Ca1 Cl6 K1 Mn1 (space group C2/c, No. 15) by r2SCAN+U+rVV10 → atomic volume 28 Å³/atom
Al2 Ge2 Y1 (space group P-3m1, No. 164) by DFT-r2SCAN → atomic volume 21 Å³/atom; vs lab value: volume 20.52 Å³/atom (diffraction)
Ag1 Al4 Au3 Ba2 (space group P-4m2, No. 115) by DFT-r2SCAN → atomic volume 23 Å³/atom
Na2PaNpO6 (space group P21/c) by DFT-r2SCAN → atomic volume 14 Å³/atom
Ni2 Ta1 (space group I4/mmm, No. 139) by DFT-r2SCAN → atomic volume 13 Å³/atom; vs lab value: volume 13.11 Å³/atom (diffraction)
Rh1 Sr6 Zn2 (space group P21/c, No. 14) by DFT-r2SCAN → atomic volume 39 Å³/atom
Ga1 Ni4 Zn5 (space group C2/m, No. 12) by DFT-r2SCAN → atomic volume 13 Å³/atom
Ca1 Y3 (space group P-6m2, No. 187) by DFT-r2SCAN → atomic volume 35 Å³/atom
Hf5Re24 (space group I-43m) by DFT-r2SCAN → atomic volume 16 Å³/atom
Cd1 O7 Rb4 Si2 (space group P-1, No. 2) by DFT-r2SCAN → atomic volume 19 Å³/atom
Ba1 O6 Rh1 Sr2 (space group P21/c, No. 14) by DFT-r2SCAN → atomic volume 16 Å³/atom
La2Te2S (space group Ibam) by r2SCAN+rVV10 → atomic volume 33 Å³/atom
In1 Ni2 Sc8 (space group C2/m, No. 12) by DFT-r2SCAN → atomic volume 22 Å³/atom
Co1 Ge1 Mn2 (space group P4/mmm, No. 123) by DFT-r2SCAN → atomic volume 13 Å³/atom
Ni3 Pt5 (space group Cmmm, No. 65) by DFT-r2SCAN → atomic volume 14 Å³/atom
Cl4 I2 Tc1 Tl2 (space group C2/m, No. 12) by r2SCAN+rVV10 → atomic volume 30 Å³/atom